Sc3Ni4Zn2 (C2/m) by PET-OMat-S (machine-learned potential) (remark: without LO-TO splitting) → top zone-centre optical mode 256 cm-1
BeZnSe2 (Cm), +0.8% uniaxial strain along [010] by r²SCAN → direction-averaged hole mass mh (harmonic mean) 0.389 mₑ, strain energy Es 0.371 meV per atom, longitudinal stress in uniaxial tension (+) or compression (−) 0.833 GPa
Ge2Hg2STe3 (P4/mmm), on the lattice of Ge2Sn2STe3 by SCAN → DOS near EF (about ±0.2 eV) 0.257 states/eV per atom
Mg3SnGe5P6 (Cm) by PBEsol → DOS near EF (about ±0.4 eV) 0.245 states/eV per atom
NaBeBi (P4/nmm) by SevenNet-0 (machine-learned potential) (remark: without LO-TO splitting) → top zone-centre optical mode 343 cm-1
Y3PdIn5 (P-62m), [1-100] axis strained by +1.5%, remaining dimensions unchanged by optPBE-vdW → calculated band-gap energy 0.00 eV
ordered GeS0.5Se1.5, atomically thin sheet by r²SCAN → mean nearest-neighbour (NN) spacing 2.489 angstrom, thickness d from the bottommost to the topmost atom 3.008 angstrom, lattice constant a 3.560 angstrom, lattice parameter b 6.157 angstrom, average Ge-site bond length (6 nearest neighbors) 2.521 angstrom
SrP (Fm-3m) by LDA (remark: doubtful: it includes the strain energy of another functional's geometry) → formation energy from the elements -0.67 eV atom⁻¹
wolframite-type NiMoO4 (P2/c), under biaxial strain of -3% in the (001) plane, other dimensions fixed by HSE06 → calculated band-gap energy 2.74 eV [observed: unstrained NiMoO4 (P2/c): band gap 1.7 eV (polycrystal, 295 K, optical reflectance edge)]
La2Sb2Te3 (R-3m) by HSE06 (remark: doubtful: it includes the strain energy of another functional's geometry) → formation energy from the elements -0.29 eV atom⁻¹
KAu2P (I-42d) by HSE06 (remark: doubtful) → electron band mass 0.19 mₑ
Ti4Pd3Au (Pm) by PBEsol → DOS near EF (about ±0.2 eV) 1.366 states/eV per atom, spin polarisation near the Fermi level 13.72 %, maximum atom-resolved spin moment 0.150 μ_B
TiAl7 (Fm-3m) by PBEsol → V/N 15.9 Å³ per atom
IrSbP (P21/c) by HSE06 → V/N 18.3 Å³ per atom
Ti2Ru7 (Fmmm), [001] axis strained by +1.5%, remaining dimensions unchanged by HSE12s → DOS near EF (about ±0.2 eV) 0.803 states/eV per atom, strain energy Es 3.684 meV per atom, longitudinal stress in uniaxial tension (+) or compression (−) 5.375 GPa
MnNi2 (Cmcm) by PBEsol (remark: not the ground state) → polycrystalline P-wave velocity 6.021 km s⁻¹, transverse acoustic velocity vT in polycrystalline form 3.306 km s⁻¹, Debye temperature (elastic) 501.9 K
Cu6Ga (R-3m) by MACE-MPA-0 (machine-learned potential) → second-order elastic constant C11 215.0 GPa, second-order elastic constant C12 99.18 GPa, second-order elastic constant C13 64.57 GPa, second-order elastic constant C33 247.2 GPa, second-order elastic constant C44 26.24 GPa
Ag2SiTe3 (Imm2) by PBEsol → formation energy from the elements -0.01 eV atom⁻¹
Nb4ZnC2As (P-6m2), -1.5% (0001) biaxial strain by r²SCAN → V/N 14.2 Å³ per atom
MoF6 (P-31m), P = 1.5 GPa by rev-vdW-DF2 → V/N 13.3 Å³ per atom [observed: MoF6 (Pnma) at ambient pressure: volume 14.21 Å³/atom (diffraction)]
NiPdIn2 (Pmmm), Pmmm order by optB86b-vdW → DOS near EF (about ±0.4 eV) 0.427 states/eV per atom
Sc5NbRu8In2 (P2/m) by r²SCAN → DOS near EF (about ±0.4 eV) 0.706 states/eV per atom, Voigt–Reuss–Hill shear modulus 77.35 GPa, Young's modulus E in the Hill approximation 201.6 GPa, isotropic Poisson ratio (VRH) 0.303, polycrystalline P-wave velocity 5.614 km s⁻¹, transverse acoustic velocity vT in polycrystalline form 2.984 km s⁻¹
CaBi2GeO6 (R3) by GW (G0W0 from HSE06) → calculated minimum direct energy gap 4.514 eV, median photon energy hν for optical transitions 7.642 eV
OsHBr2Cl4 (C2/m), under biaxial strain of -3% in the (100) plane, other dimensions fixed by LDA → net magnetic moment μ 0.37 Bohr magnetons per atom